Simulation summary

| Formula | Space group | Case | Functional | Remark | Result | expt. |
|---|---|---|---|---|---|---|
| K5AgO2Po | P4/mmm | - | optB88-vdW | - | computed band gap 1.32 eV | - |
| MnP-type platinum monogermanide | Pnma | biaxial ε_∥ = -1.5%, (001) plane | r²SCAN+D3(BJ)-ATM | - | density of states within about 0.2 eV of the Fermi level 0.250 states/eV per atom; energy relative to the unstrained cell 5.907 meV/atom; mean in-plane stress, positive in tension -3.852 GPa | - |
| cadmium(II) telluride | - | ε_[110] = +3%, uniaxial | HSE06 | - | computed band gap 1.41 eV | unstrained CdTe (F-43m): band gap = 1.5 eV (bulk) |
| orthorhombic Cu2CdSiS4 | Pmn2_1 | - | r2SCAN | - | volume 19.1 Å³/atom | volume = 19.24 Å³/atom (diffraction) |
| tetragonal sodium bismuth tetrafluoride | P4/mmm | - | HSE06 | - | computed band gap 5.05 eV | - |
| cubic scandium zirconium oxide ScZr3O | Pm-3m | - | LDA | - | formation energy -1.30 eV/atom | - |
| trigonal zirconium vanadium carbide Zr2VC3 | P-3m1 | - | revTPSS | - | formation energy -0.80 eV/atom | - |
| rhombohedral Ti2IrAl3 intermetallic | R-3m | - | PBEsol+DMFT | - | computed band gap 0.00 eV | - |
| rhombohedral Pb3HgSTe3 | R3m | - | PBEsol | - | lowest optical phonon at the zone centre (negative if imaginary) 37.72 cm⁻¹ | - |
| trigonal Na3HCl2 | P-3m1 | - | GAM | - | elastic Debye temperature 281.6 K | - |
| SrSnV2O8 | P-3m1 | -4.5% biaxial strain in the (11-20) plane | r2SCAN | - | lattice constant a 5.437 Å; lattice constant c 6.565 Å; density 4.141 g/cm³; mean distance to the nearest neighbour 1.783 Å; shortest distance from O to its first shell of neighbours 1.629 Å; longest distance from O to its first shell of neighbours 1.734 Å | - |
| tetragonal Rb2Mg2PBi | P4mm | - | PET-MAD-S 1.6 (machine-learned potential) | - | lowest optical phonon at the zone centre (negative if imaginary) 60.95 cm⁻¹; mean lattice thermal conductivity at 300 K 2.498 W/(m K); lattice thermal conductivity across the c axis at 300 K 3.245 W/(m K); lattice thermal conductivity along the c axis at 300 K 1.004 W/(m K); mean lattice thermal conductivity at 300 K with a single isotope of each element 2.525 W/(m K) | - |
| wurtzite-kesterite AZTS | - | biaxial ε_∥ = +0.75%, (001) plane | r2SCAN | - | computed smallest direct gap 1.076 eV | - |
| trigonal zirconium niobium molybdenum nitride Zr3Nb2MoN6 | P3m1 | - | MACE-MPA-0 (machine-learned potential) | - | lowest optical phonon at the zone centre (negative if imaginary) 45.17 cm⁻¹ | - |
| AgMn2InTe4 | I-42m | +1.5% biaxial strain in the (001) plane | r2SCAN | - | net magnetic moment 0.00 μB/atom | - |
| trigonal indium aluminum nitride InAl2N3 | P3m1 | ε_[0001] = -1.5%, uniaxial | r2SCAN | - | energy relative to the unstrained cell 3.246 meV/atom; uniaxial stress, positive in tension -5.583 GPa | - |
| monoclinic Be2Si2P3Bi | C2 | - | PBEsol | doubtful: the gap is so narrow that the bands may be inverted | mean electron effective mass 0.22 m_e | - |
| orthorhombic magnesium molybdenum arsenide Mg3MoAs4 | Pmn2_1 | - | vdW-DF2 | - | formation energy -0.40 eV/atom | - |
| D022 niobium trialuminide | - | ε_[100] = -1%, uniaxial | revTPSS | - | computed band gap 0.00 eV | unstrained NbAl3 (tI8 (Al3Ti type), I4/mmm): band gap = 0 eV (a metal, no gap) |
| tetragonal hafnium zirconium oxide Hf2Zr2O | P4/mmm | - | r2SCAN | - | resistivity times mean free path, ρλ (along c) 11.07 10⁻¹⁶ Ω m² | - |
| orthorhombic Al2In2PAsSb2 | Fmm2 | ε_[100] = +1%, uniaxial | LDA | - | computed smallest direct gap 0.206 eV | - |
| rhombohedral tin ditelluride | R-3m | - | r²SCAN+D3(BJ) | - | density 6.573 g/cm³; mean distance to the nearest neighbour 2.973 Å; lattice constant a 4.183 Å; lattice constant c 37.41 Å; mean distance from the Sn site to its 6 nearest neighbours 2.974 Å | - |
| orthorhombic molybdenum diphosphide | Cmc2_1 | under biaxial strain of +2% in the (100) plane, other dimensions fixed | r2SCAN | - | lowest optical phonon at the zone centre (negative if imaginary) 203.7 cm⁻¹ | - |
| orthorhombic Rb4HI2Cl | Cmmm | - | vdW-DF3-opt1 | doubtful: it includes the strain energy of another functional's geometry | energy of mixing from Rb4HCl3 and Rb4HI3 in the Cmmm structure 47.77 meV/atom | - |